Relaxed structures from a DFT study of Rh on Al's site in AlSb (F-43m)

They can include metastable forms and reference structures, such as a clean host or a free molecule. Learned potentials proposed many of the starting structures, and made any amorphous part.

A periodic cell (Al63RhSb64), relaxed in r2SCAN+rVV10:
128
Lattice="-12.3163 0 12.3163 0 12.3163 12.3163 -12.3163 12.3163 0" pbc="T T T"
Al -3.031 0.036 3.038
Al -12.29 9.319 3.038
Al -3.05 6.078 3.053
Al -6.128 9.187 3.081
Al -12.265 15.319 3.075
Al -9.111 12.269 3.207
Sb -4.616 4.593 4.617
Sb -7.692 7.673 4.625
Sb -13.843 13.852 4.641
Sb -10.746 10.756 4.665
Al -3.082 9.188 6.128
Al -6.157 0.014 6.159
Al -6.158 6.128 6.16
Al -9.235 9.186 6.191
Al -15.393 9.252 6.152
Al -12.302 12.308 6.176
Al -6.159 12.282 6.159
Al -15.388 15.393 6.171
Al -9.229 15.407 6.182
Al -12.305 18.479 6.173
Sb -7.702 4.593 7.702
Sb -10.78 7.648 7.726
Sb -4.623 7.674 7.693
Sb -13.848 10.767 7.708
Sb -7.707 10.756 7.708
Sb -16.925 13.849 7.709
Sb -10.771 13.859 7.712
Sb -13.849 16.939 7.707
Al -3.205 12.268 9.108
Al -12.316 9.213 9.246
Al -6.188 9.188 9.235
Al -18.483 9.252 9.242
Al -15.386 12.308 9.248
Al -9.243 12.304 9.244
Al -18.464 15.392 9.246
Al -12.31 15.403 9.249
Al -6.176 15.405 9.235
Al -15.39 18.478 9.243
Al -9.281 0.037 9.281
Al -9.265 6.08 9.267
Sb -4.66 10.756 10.748
Sb -10.802 4.519 10.803
Sb -7.722 7.649 10.779
Sb -13.849 7.666 10.784
Sb -16.926 10.767 10.787
Sb -10.779 10.756 10.782
Sb -19.996 13.851 10.791
Sb -13.85 13.857 10.783
Sb -7.71 13.857 10.774
Sb -16.928 16.938 10.784
Sb -10.776 16.959 10.778
Sb -13.859 20.035 10.773
Rh -12.317 0.284 12.32
Al -12.315 6.108 12.319
Al -15.388 9.212 12.317
Al -9.242 9.212 12.317
Al -21.603 9.324 12.342
Al -3.031 9.323 12.294
Al -18.46 12.308 12.332
Al -12.315 12.306 12.317
Al -6.173 12.305 12.303
Al -3.058 15.311 12.269
Al -15.385 15.403 12.323
Al -9.247 15.402 12.311
Al -18.461 18.478 12.327
Al -12.317 18.502 12.316
Al -6.169 18.477 12.309
Al -21.567 15.315 12.367
Sb -13.703 23.256 13.713
Sb -13.827 4.518 13.833
Sb -7.705 10.764 13.849
Sb -4.634 13.847 13.841
Sb -16.906 20.068 13.837
Sb -16.906 7.649 13.855
Sb -10.78 7.667 13.852
Sb -19.971 10.756 13.886
Sb -13.85 10.756 13.853
Sb -16.922 13.859 13.862
Sb -10.78 13.856 13.852
Sb -20.016 16.923 13.863
Sb -7.703 16.935 13.851
Sb -13.855 16.959 13.856
Sb -10.773 20.032 13.861
Sb -22.993 13.664 13.963
Al -12.315 9.211 15.39
Al -6.147 9.253 15.396
Al -15.389 12.303 15.389
Al -9.245 12.306 15.386
Al -18.454 15.407 15.402
Al -12.322 15.402 15.385
Al -6.165 15.389 15.387
Al -21.543 18.471 15.405
Al -15.385 18.518 15.386
Al -9.24 18.477 15.391
Sb -13.853 7.649 16.91
Sb -16.926 10.757 16.925
Sb -10.782 10.763 16.926
Sb -7.707 13.848 16.924
Sb -13.859 13.857 16.922
Sb -23.082 16.925 16.938
Sb -10.782 16.937 16.927
Sb -16.924 16.974 16.925
Sb -20.011 20.032 16.936
Sb -13.836 20.066 16.909
Sb -16.907 23.118 16.911
Sb -19.958 13.887 16.991
Al -9.236 9.252 18.484
Al -12.328 12.305 18.457
Al -15.4 15.406 18.453
Al -9.244 15.391 18.464
Al -18.472 18.495 18.477
Al -12.325 18.477 18.462
Sb -13.884 10.756 19.969
Sb -10.79 13.849 19.994
Sb -16.991 13.886 19.958
Sb -13.861 16.923 20.014
Sb -20.021 16.974 20.027
Sb -16.933 20.032 20.017
Sb -23.11 20.067 20.043
Sb -20.037 23.118 20.041
Al -15.402 18.468 21.548
Al -12.34 9.321 21.597
Al -12.363 15.316 21.563
Al -21.561 18.518 21.566
Sb -13.951 13.658 22.984
Sb -16.929 16.919 23.092
Sb -20.042 20.068 23.118
Sb -23.246 23.261 23.239

A periodic cell (Al63RhSb64, charge +2), relaxed in r2SCAN+rVV10:
128
Lattice="-12.3163 0 12.3163 0 12.3163 12.3163 -12.3163 12.3163 0" pbc="T T T"
Al -6.149 6.159 0.013
Al -9.229 9.233 0.037
Al -3.076 3.075 0.051
Al -3.09 0.037 3.09
Al -6.17 3.102 3.09
Al -0.048 3.076 3.077
Al -9.231 6.167 3.086
Al -3.091 6.179 3.092
Al -12.284 9.234 3.088
Al -6.148 9.239 3.091
Al -9.241 12.27 3.076
Sb -4.618 4.629 4.622
Sb -7.697 7.71 4.62
Sb -10.786 10.781 4.64
Sb -13.862 13.854 4.639
Al -9.228 3.102 6.148
Al -6.158 0.024 6.158
Al -3.087 3.099 6.172
Al -12.306 6.159 6.168
Al -6.158 6.171 6.16
Al -0.014 6.156 6.151
Al -15.391 9.24 6.172
Al -9.227 9.24 6.168
Al -3.088 9.24 6.15
Al -12.321 12.319 6.182
Al -6.157 12.312 6.159
Al -9.245 15.385 6.164
Sb -7.694 4.629 7.698
Sb -10.78 7.71 7.7
Sb -4.617 7.71 7.699
Sb -13.857 10.777 7.711
Sb -7.701 10.793 7.702
Sb -16.928 13.857 7.705
Sb -10.779 13.858 7.71
Sb -13.849 16.941 7.707
Al -9.225 0.037 9.225
Al -12.268 3.077 9.24
Al -6.144 3.1 9.229
Al -9.225 6.179 9.226
Al -3.085 6.163 9.23
Al -18.46 9.24 9.241
Al -12.311 9.247 9.246
Al -6.168 9.239 9.227
Al -0.034 9.232 9.23
Al -15.387 12.323 9.246
Al -9.242 12.321 9.246
Al -3.075 12.269 9.242
Al -12.318 15.395 9.244
Al -6.162 15.386 9.246
Al -9.238 18.462 9.239
Al -15.383 6.162 9.25
Sb -10.773 4.641 10.775
Sb -13.853 7.712 10.78
Sb -7.698 7.709 10.782
Sb -16.922 10.777 10.775
Sb -10.779 10.788 10.783
Sb -4.64 10.78 10.785
Sb -19.993 13.855 10.77
Sb -13.852 13.861 10.781
Sb -7.707 13.861 10.783
Sb -16.926 16.942 10.783
Sb -10.772 16.927 10.777
Sb -13.848 20.001 10.784
Al -9.238 3.077 12.268
Al -12.315 6.178 12.316
Al -6.164 6.156 12.305
Al -15.386 9.248 12.322
Al -9.243 9.246 12.313
Al -3.086 9.234 12.281
Al -18.451 12.319 12.312
Al -12.313 12.327 12.32
Al -6.181 12.318 12.322
Al -15.389 15.396 12.316
Al -9.238 15.399 12.324
Al -12.315 18.452 12.316
Rh -12.314 24.614 12.316
Sb -19.991 10.781 13.849
Sb -23.157 13.79 13.79
Sb -10.786 20.003 13.849
Sb -13.808 23.146 13.808
Sb -13.858 4.642 13.859
Sb -16.932 7.711 13.853
Sb -10.778 7.71 13.854
Sb -13.85 10.788 13.854
Sb -7.709 10.777 13.86
Sb -16.922 13.857 13.853
Sb -10.775 13.864 13.857
Sb -4.64 13.855 13.864
Sb -20.029 16.919 13.862
Sb -13.854 16.928 13.859
Sb -7.702 16.947 13.854
Sb -16.932 20.017 13.867
Al -9.249 6.161 15.383
Al -12.318 9.247 15.388
Al -6.17 9.238 15.391
Al -15.386 12.321 15.392
Al -9.241 12.324 15.391
Al -18.469 15.386 15.386
Al -12.308 15.399 15.395
Al -15.393 18.463 15.393
Sb -13.851 7.711 16.934
Sb -16.929 10.792 16.932
Sb -10.771 10.777 16.923
Sb -20.027 13.862 16.921
Sb -13.848 13.861 16.926
Sb -7.703 13.862 16.931
Sb -23.087 16.918 16.919
Sb -16.936 16.926 16.937
Sb -10.779 16.948 16.932
Sb -20.014 20 16.933
Sb -13.869 20.017 16.934
Sb -16.934 23.078 16.933
Al -9.24 9.238 18.46
Al -12.309 12.319 18.451
Al -15.386 15.386 18.47
Al -18.473 18.467 18.474
Sb -13.845 10.782 19.994
Sb -16.919 13.861 20.03
Sb -10.77 13.856 19.995
Sb -20.009 16.926 20.01
Sb -13.862 16.918 20.031
Sb -23.079 20.014 20.015
Sb -16.932 20.001 20.015
Sb -20.014 23.077 20.014
Sb -16.918 16.917 23.088
Sb -20.015 20.016 23.08
Sb -23.139 23.146 23.14
Sb -13.788 13.789 23.159

A periodic cell (Al63RhSb64, charge -2, atomic moments summing to 1.3 μB), relaxed in r2SCAN+rVV10:
128
Lattice="-12.3163 0 12.3163 0 12.3163 12.3163 -12.3163 12.3163 0" pbc="T T T"
Al -3.054 6.11 3.053
Sb -4.617 4.605 4.615
Sb -7.701 7.69 4.617
Sb -10.773 10.765 4.612
Sb -13.857 13.852 4.606
Al -12.313 12.313 6.139
Al -6.161 0.005 6.157
Al -6.161 6.146 6.156
Al -9.252 9.228 6.16
Al -6.158 12.313 6.158
Al -15.382 15.386 6.155
Sb -7.703 4.605 7.7
Sb -10.777 7.675 7.707
Sb -4.623 7.692 7.694
Sb -13.848 10.777 7.698
Sb -7.699 10.765 7.696
Sb -16.935 13.861 7.704
Sb -10.781 13.858 7.692
Sb -13.857 16.947 7.699
Al -12.321 9.221 9.237
Al -6.163 9.228 9.249
Al -15.395 12.311 9.24
Al -9.241 12.312 9.23
Al -12.312 15.405 9.236
Al -9.264 6.111 9.261
Al -18.482 15.387 9.256
Al -15.382 18.495 9.252
Sb -10.79 4.549 10.791
Sb -13.854 7.674 10.779
Sb -7.71 7.675 10.775
Sb -16.936 10.776 10.786
Sb -10.779 10.766 10.776
Sb -4.613 10.765 10.769
Sb -7.699 13.85 10.773
Sb -20.031 13.853 10.781
Sb -13.857 13.865 10.778
Sb -16.934 16.947 10.778
Sb -10.78 16.954 10.778
Sb -13.856 20.057 10.777
Rh -12.319 0.218 12.314
Al -12.316 6.111 12.316
Al -15.396 9.22 12.312
Al -9.238 9.222 12.32
Al -18.495 12.312 12.321
Al -12.319 12.313 12.314
Al -6.141 12.313 12.309
Al -15.398 15.405 12.324
Al -9.236 15.402 12.306
Al -18.465 18.485 12.333
Al -12.318 18.515 12.315
Al -21.579 15.335 12.383
Al -15.341 21.625 12.364
Sb -13.735 23.229 13.74
Sb -13.841 4.548 13.843
Sb -7.698 10.776 13.847
Sb -20.008 16.935 13.849
Sb -16.922 20.042 13.847
Sb -16.926 7.674 13.857
Sb -10.78 7.676 13.853
Sb -20.022 10.764 13.861
Sb -13.856 10.766 13.854
Sb -23.05 13.753 13.907
Sb -16.943 13.857 13.854
Sb -10.782 13.864 13.851
Sb -4.604 13.851 13.851
Sb -7.701 16.945 13.852
Sb -13.854 16.955 13.853
Sb -10.781 20.059 13.852
Al -12.368 21.622 15.343
Al -15.348 24.595 15.347
Al -18.474 9.226 15.382
Al -12.313 9.221 15.394
Al -21.509 12.323 15.441
Al -15.402 12.312 15.392
Al -9.243 12.311 15.389
Al -24.571 15.337 15.377
Al -18.475 15.402 15.404
Al -12.325 15.403 15.396
Al -6.154 15.386 15.376
Al -21.546 18.461 15.403
Al -15.396 18.498 15.397
Al -9.258 18.494 15.375
Al -18.468 21.56 15.398
Sb -13.857 7.674 16.923
Sb -16.937 10.765 16.934
Sb -10.786 10.776 16.934
Sb -13.86 13.851 16.932
Sb -7.704 13.86 16.925
Sb -23.099 16.936 16.943
Sb -16.928 16.949 16.931
Sb -10.779 16.946 16.932
Sb -20.015 20.024 16.933
Sb -13.849 20.04 16.924
Sb -16.928 23.111 16.928
Sb -19.983 13.861 16.967
Al -15.384 9.228 18.47
Al -12.323 12.314 18.49
Al -21.546 15.402 18.475
Al -15.401 15.399 18.474
Al -9.255 15.385 18.477
Al -24.616 18.484 18.485
Al -18.474 18.483 18.475
Al -12.336 18.482 18.465
Al -21.552 21.559 18.481
Al -15.398 21.558 18.468
Sb -13.863 10.765 20.018
Sb -16.966 13.861 19.983
Sb -10.78 13.851 20.027
Sb -20.018 16.949 20.021
Sb -13.849 16.933 20.007
Sb -23.102 20.041 20.027
Sb -16.933 20.023 20.017
Sb -20.022 23.11 20.021
Al -15.44 12.325 21.507
Al -18.475 15.399 21.548
Al -15.403 18.458 21.546
Al -12.378 15.337 21.574
Al -21.553 18.498 21.552
Al -24.585 21.624 21.606
Al -18.481 21.558 21.551
Al -21.603 24.595 21.602
Sb -13.903 13.761 23.041
Sb -16.94 16.932 23.1
Sb -20.026 20.039 23.101
Sb -23.211 23.229 23.212
Al -15.371 15.335 24.569
Al -18.484 18.482 24.613
Al -21.607 21.622 24.582

A periodic cell (Al63RhSb64, charge -1, atomic moments summing to 0.6 μB), relaxed in r2SCAN+rVV10:
128
Lattice="-12.3163 0 12.3163 0 12.3163 12.3163 -12.3163 12.3163 0" pbc="T T T"
Al -12.31 9.312 3.029
Al -3.062 6.118 3.063
Al -6.157 9.219 3.075
Al -15.357 12.318 3.054
Al -9.181 12.311 3.141
Al -12.278 15.357 3.08
Sb -4.615 4.6 4.619
Sb -7.696 7.68 4.622
Sb -10.757 10.767 4.638
Sb -13.85 13.858 4.632
Al -15.385 9.252 6.149
Al -6.158 6.137 6.16
Al -9.236 9.213 6.172
Al -3.075 9.219 6.152
Al -18.47 12.313 6.158
Al -12.303 12.317 6.16
Al -6.159 12.306 6.157
Al -15.39 15.386 6.171
Al -12.31 18.48 6.17
Sb -7.703 4.598 7.701
Sb -10.776 7.671 7.71
Sb -4.618 7.681 7.696
Sb -13.845 10.781 7.706
Sb -7.692 10.759 7.7
Sb -16.938 13.853 7.712
Sb -10.764 13.857 7.703
Sb -13.851 16.933 7.709
Al -18.479 9.248 9.236
Al -12.315 9.226 9.239
Al -6.159 9.216 9.243
Al -15.393 12.314 9.248
Al -9.226 12.311 9.236
Al -12.305 15.397 9.244
Al -9.255 6.112 9.258
Al -18.488 15.38 9.258
Al -15.388 18.476 9.252
Sb -10.793 4.559 10.792
Sb -13.851 7.684 10.782
Sb -7.706 7.674 10.775
Sb -16.937 10.779 10.79
Sb -10.77 10.768 10.775
Sb -4.619 10.772 10.756
Sb -20.034 13.839 10.785
Sb -13.851 13.859 10.786
Sb -7.688 13.857 10.77
Sb -16.939 16.931 10.784
Sb -10.773 16.951 10.777
Sb -13.845 20.039 10.77
Rh -12.315 0.177 12.301
Al -12.318 6.126 12.319
Al -15.397 9.225 12.317
Al -9.234 9.225 12.317
Al -3.009 9.322 12.315
Al -18.489 12.313 12.33
Al -12.315 12.306 12.316
Al -6.142 12.316 12.306
Al -15.397 15.397 12.328
Al -9.234 15.398 12.305
Al -18.466 18.482 12.33
Al -12.314 18.498 12.317
Al -21.598 15.32 12.363
Sb -13.844 4.564 13.846
Sb -7.692 10.778 13.842
Sb -10.777 13.858 13.846
Sb -4.609 13.856 13.85
Sb -16.9 20.059 13.831
Sb -13.738 23.261 13.762
Sb -16.927 7.676 13.86
Sb -10.779 7.683 13.851
Sb -20.017 10.764 13.869
Sb -13.859 10.767 13.858
Sb -23.089 13.73 13.927
Sb -16.942 13.856 13.864
Sb -20.027 16.924 13.85
Sb -7.696 16.931 13.854
Sb -13.854 16.95 13.853
Sb -10.769 20.037 13.852
Al -12.314 9.226 15.395
Al -6.14 9.251 15.387
Al -15.404 12.309 15.397
Al -9.237 12.312 15.385
Al -18.471 15.412 15.4
Al -12.324 15.395 15.389
Al -6.155 15.382 15.388
Al -21.546 18.475 15.4
Al -15.386 18.51 15.386
Al -9.245 18.473 15.387
Sb -13.857 7.676 16.925
Sb -16.938 10.76 16.935
Sb -10.783 10.782 16.928
Sb -7.7 13.848 16.932
Sb -13.866 13.857 16.93
Sb -23.091 16.944 16.942
Sb -10.78 16.927 16.934
Sb -16.927 16.966 16.922
Sb -20.006 20.031 16.925
Sb -13.834 20.054 16.908
Sb -16.917 23.11 16.923
Sb -19.983 13.877 16.966
Al -9.235 9.248 18.473
Al -12.328 12.315 18.476
Al -21.547 15.411 18.482
Al -15.4 15.413 18.462
Al -9.25 15.376 18.48
Al -18.472 18.493 18.473
Al -12.324 18.479 18.463
Sb -13.863 10.764 20.005
Sb -10.786 13.84 20.024
Sb -16.964 13.878 19.976
Sb -13.857 16.933 20.017
Sb -20.014 16.958 20.019
Sb -23.099 20.039 20.02
Sb -16.929 20.033 20.009
Sb -20.019 23.105 20.017
Al -15.447 12.316 21.486
Al -18.474 15.411 21.548
Al -15.401 18.479 21.547
Al -12.359 15.336 21.577
Al -21.554 18.502 21.555
Al -24.599 21.61 21.584
Al -21.592 24.596 21.585
Sb -13.919 13.752 23.062
Sb -16.938 16.946 23.094
Sb -20.024 20.04 23.102
Sb -23.19 23.202 23.188
Al -15.384 15.358 24.587
Al -18.485 18.483 24.624
Al -21.592 21.61 24.601

A periodic cell (Al63RhSb64, charge +1, atomic moments summing to 0.6 μB), relaxed in r2SCAN+rVV10:
128
Lattice="-12.3163 0 12.3163 0 12.3163 12.3163 -12.3163 12.3163 0" pbc="T T T"
Al -6.157 6.162 0.004
Al -9.251 9.271 0.03
Al -3.062 0.029 3.066
Al -3.072 6.138 3.073
Al -9.24 6.165 3.078
Al -6.143 9.218 3.081
Al -12.293 9.259 3.081
Al -9.208 12.288 3.111
Al -12.321 15.365 3.073
Sb -4.619 4.612 4.613
Sb -7.702 7.698 4.616
Sb -10.77 10.776 4.646
Sb -13.853 13.855 4.636
Al -3.085 9.219 6.139
Al -6.157 0.018 6.159
Al -3.081 3.091 6.167
Al -6.165 6.15 6.152
Al -12.314 6.162 6.159
Al -0.001 6.162 6.159
Al -9.238 9.217 6.176
Al -15.391 9.252 6.165
Al -12.314 12.317 6.179
Al -6.159 12.298 6.158
Al -9.236 15.399 6.172
Sb -7.704 4.612 7.697
Sb -10.783 7.684 7.714
Sb -4.628 7.695 7.689
Sb -13.852 10.777 7.714
Sb -7.71 10.776 7.705
Sb -16.93 13.86 7.704
Sb -10.776 13.863 7.71
Sb -13.854 16.947 7.702
Al -6.15 3.092 9.236
Al -9.243 6.138 9.244
Al -15.391 6.159 9.241
Al -3.085 6.168 9.232
Al -12.315 9.233 9.249
Al -6.177 9.219 9.231
Al -18.468 9.252 9.243
Al -0.031 9.271 9.249
Al -15.388 12.325 9.245
Al -9.247 12.314 9.248
Al -3.108 12.288 9.209
Al -12.317 15.407 9.241
Al -6.17 15.398 9.238
Al -9.245 18.492 9.245
Al -9.249 0.04 9.25
Sb -10.784 4.594 10.787
Sb -13.849 7.687 10.783
Sb -7.711 7.686 10.779
Sb -16.919 10.779 10.781
Sb -10.782 10.775 10.788
Sb -4.644 10.774 10.767
Sb -19.994 13.858 10.78
Sb -13.852 13.869 10.78
Sb -7.709 13.861 10.777
Sb -16.932 16.948 10.779
Sb -10.78 16.949 10.778
Sb -13.859 20.024 10.776
Rh -12.33 0.054 12.334
Al -12.313 6.146 12.319
Al -6.158 6.163 12.312
Al -15.382 9.235 12.317
Al -9.245 9.229 12.318
Al -3.079 9.258 12.29
Al -18.454 12.319 12.319
Al -12.315 12.327 12.317
Al -6.177 12.314 12.313
Al -21.548 15.378 12.308
Al -15.392 15.408 12.315
Al -9.243 15.406 12.314
Al -3.068 15.363 12.323
Al -12.318 18.487 12.315
Sb -13.845 4.591 13.847
Sb -23.091 13.772 13.83
Sb -13.785 23.145 13.784
Sb -16.918 7.687 13.851
Sb -10.776 7.684 13.856
Sb -19.988 10.779 13.864
Sb -13.843 10.776 13.851
Sb -7.711 10.775 13.853
Sb -16.923 13.864 13.856
Sb -10.778 13.869 13.854
Sb -4.633 13.851 13.853
Sb -20.013 16.93 13.864
Sb -13.855 16.949 13.852
Sb -7.703 16.944 13.852
Sb -16.931 20.034 13.856
Sb -10.782 20.026 13.856
Al -12.312 9.23 15.387
Al -6.159 9.253 15.39
Al -15.385 12.316 15.385
Al -9.243 12.323 15.388
Al -18.461 15.401 15.395
Al -12.319 15.406 15.388
Al -6.168 15.403 15.393
Al -21.547 18.476 15.398
Al -15.389 18.491 15.387
Sb -13.851 7.686 16.921
Sb -16.928 10.777 16.923
Sb -10.777 10.776 16.92
Sb -20.003 13.871 16.944
Sb -13.855 13.863 16.923
Sb -7.703 13.857 16.929
Sb -23.084 16.924 16.927
Sb -10.783 16.944 16.93
Sb -16.93 16.956 16.93
Sb -20.009 20.027 16.935
Sb -13.86 20.034 16.932
Sb -16.922 23.099 16.925
Al -9.239 9.251 18.471
Al -12.318 12.316 18.453
Al -15.396 15.399 18.46
Al -9.239 15.404 18.463
Al -18.471 18.488 18.476
Sb -13.865 10.777 19.986
Sb -16.943 13.868 20.004
Sb -10.781 13.855 19.995
Sb -13.865 16.928 20.015
Sb -20.016 16.957 20.018
Sb -23.094 20.043 20.025
Sb -16.931 20.022 20.019
Sb -20.025 23.1 20.028
Al -12.306 15.379 21.549
Sb -13.825 13.77 23.091
Sb -16.926 16.921 23.088
Sb -20.024 20.042 23.095
Sb -23.175 23.188 23.173

A periodic cell (Al26RhSb27, charge +2), relaxed in HSE06:
54
Lattice="9.2372 0 -9.2372 0 9.2372 -9.2372 9.2372 9.2372 0" pbc="T T T"
Sb 10.669 10.694 -17.047
Sb 13.84 13.833 -16.929
Sb 16.939 16.968 -16.936
Sb 13.854 10.786 -13.857
Sb 10.78 13.832 -13.872
Sb 13.854 16.899 -13.857
Sb 10.78 7.716 -13.839
Sb 7.702 10.78 -13.821
Sb 16.928 13.837 -13.842
Al 6.178 6.159 -12.295
Al 9.243 9.238 -12.295
Al 12.31 12.305 -12.314
Sb 10.777 4.656 -10.776
Sb 7.701 7.704 -10.773
Sb 13.843 7.716 -10.777
Sb 4.655 10.779 -10.771
Sb 10.777 10.786 -10.776
Sb 13.868 13.836 -10.785
Sb 7.708 13.853 -10.767
Sb 10.778 16.969 -10.769
Sb 17.033 10.711 -10.675
Al 6.164 3.083 -9.159
Al 3.107 6.153 -9.176
Al 9.236 6.18 -9.236
Al 6.18 9.237 -9.23
Al 12.296 9.236 -9.242
Al 9.238 12.306 -9.236
Rh 9.228 18.366 -9.245
Sb 7.698 4.654 -7.694
Sb 4.636 7.717 -7.691
Sb 10.775 7.702 -7.699
Sb 7.698 10.786 -7.696
Sb 13.821 10.777 -7.699
Sb 10.769 13.851 -7.704
Al 3.08 3.104 -6.155
Al 9.169 3.073 -6.17
Al 12.296 6.152 -6.177
Al 3.067 9.222 -6.169
Al 9.232 9.235 -6.177
Al 6.162 12.306 -6.161
Al 6.129 0.084 -6.125
Al 0.056 6.153 -6.13
Al 6.148 6.169 -6.14
Sb 10.774 10.776 -4.65
Sb 4.62 4.626 -4.618
Sb 7.698 7.715 -4.628
Al 3.113 0.084 -3.107
Al 0.073 3.082 -3.071
Al 6.16 3.107 -3.078
Al 3.095 6.168 -3.091
Al 9.192 6.15 -3.102
Al 6.166 9.223 -3.07
Al 3.068 3.076 -0.073
Al 6.134 6.15 -0.052

A periodic cell (Al26RhSb27), relaxed in HSE06:
54
Lattice="9.2372 0 -9.2372 0 9.2372 -9.2372 9.2372 9.2372 0" pbc="T T T"
Al 12.307 12.244 -18.405
Sb 17.074 17.112 -17.072
Sb 13.872 13.893 -16.948
Sb 10.877 10.572 -16.82
Al 9.25 6.241 -15.428
Al 9.309 12.249 -15.393
Al 15.408 12.352 -15.409
Sb 13.853 10.852 -13.857
Sb 16.947 13.89 -13.869
Sb 13.857 16.97 -13.854
Sb 10.802 7.675 -13.808
Sb 7.725 10.784 -13.829
Sb 10.768 13.896 -13.835
Al 6.156 6.17 -12.317
Al 9.249 9.223 -12.292
Al 6.174 12.322 -12.298
Al 12.304 12.352 -12.3
Sb 16.828 10.547 -10.896
Sb 10.751 4.51 -10.751
Sb 7.714 7.675 -10.759
Sb 13.806 7.668 -10.802
Sb 10.772 10.797 -10.77
Sb 7.698 13.894 -10.778
Sb 13.847 13.888 -10.759
Sb 4.642 10.783 -10.749
Sb 10.636 17.11 -10.642
Al 15.41 12.235 -9.291
Rh 9.234 0.288 -9.242
Al 9.238 6.096 -9.235
Al 3.042 6.24 -9.22
Al 15.433 6.241 -9.247
Al 6.179 9.223 -9.225
Al 12.294 9.22 -9.249
Al 9.236 12.349 -9.238
Sb 7.726 4.51 -7.718
Sb 4.666 7.674 -7.672
Sb 10.763 7.674 -7.711
Sb 7.703 10.798 -7.703
Sb 13.832 10.775 -7.718
Sb 10.775 13.89 -7.695
Al 6.193 0.067 -6.184
Al 6.188 6.065 -6.192
Al 12.322 6.169 -6.153
Al 9.224 9.221 -6.181
Al 12.302 12.321 -6.173
Al 3.192 9.177 -6.044
Sb 7.672 7.668 -4.668
Sb 4.618 4.589 -4.618
Sb 10.755 10.777 -4.645
Al 6.032 9.164 -3.205
Al 9.178 12.241 -3.075
Al 3.05 0.067 -3.046
Al 3.044 6.065 -3.049
Al 9.23 6.239 -3.046

A periodic cell (Al26RhSb27, charge -1, net moment 1 μB), relaxed in HSE06:
54
Lattice="9.2372 0 -9.2372 0 9.2372 -9.2372 9.2372 9.2372 0" pbc="T T T"
Al 12.297 12.284 -18.399
Sb 17.103 17.003 -17.091
Sb 10.824 10.684 -16.867
Sb 13.867 13.889 -16.939
Al 9.309 12.291 -15.4
Al 15.391 12.34 -15.392
Al 12.332 15.414 -15.384
Al 12.356 9.239 -15.346
Sb 7.721 10.781 -13.859
Sb 13.854 10.804 -13.856
Sb 16.935 13.89 -13.863
Sb 13.856 16.999 -13.855
Sb 10.795 7.678 -13.842
Sb 10.78 13.89 -13.844
Al 9.25 9.227 -12.316
Al 6.154 12.292 -12.313
Al 12.321 12.339 -12.317
Al 18.408 12.286 -12.305
Al 15.381 15.415 -12.325
Sb 10.76 4.559 -10.76
Sb 7.702 7.695 -10.769
Sb 13.854 7.679 -10.794
Sb 16.897 10.658 -10.838
Sb 4.604 10.778 -10.752
Sb 10.783 10.785 -10.777
Sb 7.687 13.852 -10.788
Sb 13.848 13.887 -10.767
Sb 10.602 17.003 -10.629
Al 15.421 12.276 -9.306
Rh 9.244 0.192 -9.232
Al 9.237 6.129 -9.235
Al 6.15 9.225 -9.225
Al 12.325 9.224 -9.249
Al 9.236 12.326 -9.237
Al 6.199 15.431 -9.233
Al 12.272 15.434 -9.238
Sb 7.714 4.558 -7.711
Sb 4.619 7.681 -7.68
Sb 10.773 7.696 -7.702
Sb 7.691 10.785 -7.695
Sb 13.87 10.776 -7.719
Sb 10.787 13.85 -7.685
Al 6.242 0.011 -6.232
Al 6.175 6.114 -6.184
Al 0.002 6.19 -6.187
Al 9.223 9.225 -6.157
Al 12.321 12.292 -6.159
Sb 4.619 4.603 -4.618
Sb 7.678 7.677 -4.631
Sb 10.755 10.779 -4.615
Al 3.06 6.114 -3.054
Al 9.237 6.187 -3.053
Al 6.114 9.235 -3.13
Al 2.997 0.012 -3.002

A periodic cell (Al26RhSb27, charge -2, net moment 2 μB), relaxed in HSE06:
54
Lattice="9.2372 0 -9.2372 0 9.2372 -9.2372 9.2372 9.2372 0" pbc="T T T"
Al 12.303 12.26 -18.402
Al 15.445 15.459 -18.416
Sb 13.866 13.87 -16.953
Sb 17.042 17.068 -17.045
Sb 10.826 10.692 -16.878
Al 9.307 12.261 -15.404
Al 15.387 12.334 -15.387
Al 12.326 15.377 -15.385
Al 18.416 15.46 -15.445
Al 15.435 18.435 -15.432
Sb 10.781 7.677 -13.854
Sb 7.696 10.776 -13.859
Sb 13.854 10.784 -13.857
Sb 16.953 13.87 -13.863
Sb 13.856 16.949 -13.855
Sb 10.76 13.869 -13.845
Al 12.29 6.125 -12.289
Al 9.242 9.228 -12.322
Al 6.173 12.319 -12.299
Al 12.324 12.333 -12.324
Al 18.406 12.256 -12.303
Al 15.387 15.38 -12.324
Al 9.296 15.457 -12.269
Al 12.279 18.434 -12.276
Sb 10.765 4.546 -10.765
Sb 7.702 7.682 -10.771
Sb 13.854 7.678 -10.78
Sb 16.889 10.673 -10.827
Sb 4.614 10.776 -10.776
Sb 10.776 10.787 -10.775
Sb 7.699 13.899 -10.776
Sb 13.848 13.87 -10.757
Sb 10.663 17.066 -10.672
Al 15.411 12.254 -9.306
Al 12.264 15.46 -9.294
Rh 9.242 0.217 -9.233
Al 9.239 6.112 -9.234
Al 6.151 9.228 -9.231
Al 12.323 9.23 -9.241
Al 9.238 12.348 -9.236
Sb 7.707 4.546 -7.708
Sb 4.619 7.676 -7.692
Sb 10.776 7.684 -7.699
Sb 7.698 10.787 -7.698
Sb 13.861 10.775 -7.693
Sb 10.777 13.899 -7.696
Al 6.185 6.125 -6.183
Al 9.233 9.229 -6.152
Al 12.303 12.319 -6.171
Al 3.11 9.238 -6.126
Sb 4.619 4.615 -4.618
Sb 7.694 7.679 -4.619
Sb 10.78 10.774 -4.613
Al 6.123 9.236 -3.114
